SnPbInI7 in Cm was studied in PET-OMAD-S (machine-learned potential), where its volume equals 37.3 A^3/atom.
When unstrained SiC (F-43m) is measured, the volume is 10.35 Å³/atom (diffraction). Within LAK, 3C-SiC (+1.5% biaxial strain in the (111) plane) is found to have a volume of 10.7 A^3/atom.
tetragonal P1 Si1 W2 in No. 99 was studied in GGA-PBEsol, where its orientationally averaged ρλ figure of merit equals 13.17 10⁻¹⁶ Ω m², its ρλ figure of merit for basal-plane transport equals 13.56 10⁻¹⁶ Ω m², its ρλ along the c-axis equals 12.45 10⁻¹⁶ Ω m², its ν_VRH equals 0.222, its longitudinal sound speed in the polycrystalline material equals 6.145 km s⁻¹ and its S-wave velocity of the polycrystalline material equals 3.675 km s⁻¹.
Within HSE06+D3, rhombohedral O11 V2 W2 in No. 166 is found to have a volume of 14.0 A^3/atom.
Within HSE06, tetragonal Br2 Cl2 Cs2 Zn1 in No. 139 is found to have a ΔEf of -1.67 eV per atom.
Within LDA, trigonal ordered In0.5Ga0.5Te in No. 156 is found to have a softest optical mode frequency at q = 0 (negative if unstable) of 17.64 cm⁻¹.
Within GGA-PBEsol, tetragonal Ba2 Lu2 O5 in No. 123 is found to have an electron effective mass m* of 0.66 mₑ.
K3Ag3Bi2 in R-3m was studied in r2SCAN+D3(BJ), where its ΔEf equals -0.32 eV per atom.
orthorhombic Cr1 Ga1 Ir2 O8 in No. 71 was studied in LDA+U, where its net magnetization equals 0.15 μB per atom.
Within CHGNet 0.3.0+D3(BJ) (machine-learned potential), Na2AuCoO4 in Cm (+0.75% biaxial strain in the (100) plane) (remark: doubtful: it relaxed to a cell whose proportions differ from the given one's by over 8%) is found to have a volume of 13.5 A^3/atom.
Ti2GaN in R-3m (at 5 GPa) was studied in r2SCAN+rVV10, where its calculated Eg equals 0.00 eV.
monoclinic ordered Sn0.5Ge0.125Si0.375 in No. 8 was studied in r2SCAN+rVV10, where its volume equals 27.3 A^3/atom.